Calculated properties

1. wurtz-stannite Li₂CdSiS₄ (010) surface, Li₂S₂ termination above S, from the bulk band edges: HSE06 electron affinity 2.78 eV
2. Sr₃Co(CN)₃ (10-10) surface (P6₃/m), N termination above Sr, from the bulk band edges: HSE06 electron affinity 0.94 eV
3. K₂Mn(SO₄)₂·2H₂O (010) surface (P-1), H termination above O, from the bulk band edges: HSE06 electron affinity 0.81 eV
4. La₂HfO₅ (101) surface (Pnma), a half layer of O termination above Hf, from the bulk band edges: r²SCAN electron affinity 1.31 eV
5. Cu₂HgSiTe₃Se (110) surface (Cm), a half layer of Hg termination above Te, Cu and Se, from the bulk band edges: r2SCAN+rVV10 electron affinity 4.31 eV
6. β-InSe (0001) surface (P6₃/mmc), Se termination above In, from the bulk band edges: HSE06 electron affinity 4.54 eV [measured: InSe (layered, R3m): electron affinity 4.45 eV (few layers)]
7. Y₂MnO₄(AsO₄) (I-4m2), (100) slab, 2 O termination above Y₂MnO₄As, from the bulk band edges: HSE06 electron affinity 4.78 eV
8. YAgS₂ (100) surface (Pnma), S termination above Ag, from the bulk band edges: HSE06 electron affinity 3.90 eV
9. CuV3O8 (P-1), (001) surface, ending in O over O and V, from the bulk band edges: r²SCAN electron affinity 6.93 eV
10. Ba₂TmCu₃O₆ (102) surface (P4/mmm), O (out of CuO) termination above Tm, from the bulk band edges: r²SCAN (remark: 4f levels left out) electron affinity 4.30 eV
11. UH₁₂C₈O₆ (111) surface (P-1), O (out of CO) termination above H, C, O, H, HCO, C (out of CO) and H, from the bulk band edges: r2SCAN+rVV10 electron affinity 5.95 eV
12. Ag2ZnF5 (Cc), (100) surface, ending in half a plane of F over Ag, from the bulk band edges: HSE06 electron affinity 7.20 eV
13. Bi₃InSn₂Se₈ (100) surface (C2/m), Sn termination above 2 Se, from the bulk band edges: HSE06 electron affinity 4.09 eV
14. GeSiO₄ (0001) surface (P3₁21), O termination above Ge, from the bulk band edges: r²SCAN electron affinity 5.12 eV
15. wurtzite-derived Zn₃MoN₄ (010) surface, Zn₂N₂ termination above ZnMoN, from the bulk band edges: HSE06 electron affinity 2.85 eV
16. Sr₃EuRhO₆ (11-20) surface (R-3c), 2 Sr termination above 2 O, from the bulk band edges: HSE06 electron affinity 1.40 eV
17. SrC₂-II (11-1) surface, Sr termination above C, from the bulk band edges: HSE06 electron affinity 0.99 eV
18. LiErSe2 (R-3m), (10-17) surface, ending in half a plane of Li over Se, from the bulk band edges: r²SCAN (remark: 4f levels left out) electron affinity 3.21 eV
19. AsS₂ (010) surface (P-1), S termination above S and As, from the bulk band edges: r2SCAN+rVV10 electron affinity 4.07 eV
20. WOF₃ (001) surface (P2₁2₁2₁), a half layer of F termination above W, OF, OF, W, 4 F and W, from the bulk band edges: r2SCAN+U electron affinity 6.37 eV
21. C₇H₆AgF₃N₄O₃S (100) surface (P2₁), CO termination above F, from the bulk band edges: HSE06 electron affinity 1.12 eV
22. K2BeF4 (Pnma), (001) surface, ending in K over 2 F, from the bulk band edges: r²SCAN electron affinity -0.84 eV
23. Ba3MgGeN4 (Pnna), (011) surface, ending in Ge over BaN, from the bulk band edges: HSE06 electron affinity 1.26 eV
24. Sr₂SnO₄ (100) surface (P4₂/ncm), a half layer of O termination above O, from the bulk band edges: r²SCAN electron affinity 2.72 eV
25. Ba3AlO4F (Pnma), (100) surface, ending in O over Ba, from the bulk band edges: r²SCAN electron affinity -0.02 eV
26. YCuOTe (102) surface (P4/nmm), CuO termination above Te, from the bulk band edges: r²SCAN electron affinity 2.56 eV
27. Ir₄Ge₅ (100) surface (P-4c2), Ge termination above Ge and 4 Ir, from the bulk band edges: r²SCAN electron affinity 4.36 eV
28. Tm(SeO₃)Cl (010) surface (Pnma), O termination above TmSeOCl, from the bulk band edges: r²SCAN (remark: 4f levels left out) electron affinity 2.86 eV
29. MgZn₇O₈ (010) surface (Cm), MgZn₃O₄ termination above Zn₄O₄, from the bulk band edges: r²SCAN electron affinity 4.37 eV
30. Na₂Ir(OH)₆ (111) surface (P-1), 3 H termination above 3 O, from the bulk band edges: r2SCAN+rVV10 electron affinity 2.70 eV
31. MgZn2S3 (Cmc21), (110) surface, ending in Zn2S2 over MgZnS2, from the bulk band edges: r²SCAN electron affinity 3.33 eV
32. AgMg₂InSe₄ (101) surface (I-42m), a half layer of Ag termination above Se, from the bulk band edges: r2SCAN+rVV10 electron affinity 4.34 eV